(0 0 1)-oriented A15 elemental iron surface, 5.0 Å film / r2SCAN+rVV10 / WF: 3.93 eV [observed: Fe (Im-3m): work function 4.67 eV ((001) face)]
HfZrTaTe6 (hafnium zirconium tantalum telluride) [#8] / rMGGAC / electronic density of states near the Fermi level (within about 0.4 eV): 0.411 states/eV per atom
Hg5ZnTe6 (mercury zinc telluride) [#156], point defect Va_Hg⁰ (site 5 of 5), 48-atom cell, from the pure elements / HSE06 hybrid DFT (remark: doubtful: it includes the strain energy of another functional's geometry) / energy of formation: 2.13 eV
CoPtGe4 [R-3m] / DFT (PBEsol) / bulk modulus B_0: 137 GPa
BiLuNY [#129] / r2SCAN meta-GGA / average volume per atom: 22.8 Å^3/atom
TaNbW6 intermetallic [#65], point defect Ta_Nb⁰, 32-atom cell, from the pure elements / HSE06 hybrid DFT (remark: doubtful: it includes the strain energy of another functional's geometry) / energy of formation: -0.12 eV
Au3InGaSn intermetallic [#11], point defect Va_Sn⁰, 24-atom cell / r2SCAN meta-GGA / mean outward displacement of first-shell atoms from the defect site: 0.055 Å / maximum displacement of a host atom from its unrelaxed position: 0.241 Å
Mg2C3 (dimagnesium tricarbide) [#58] / DFT-LDA / average volume per atom: 12.4 Å^3/atom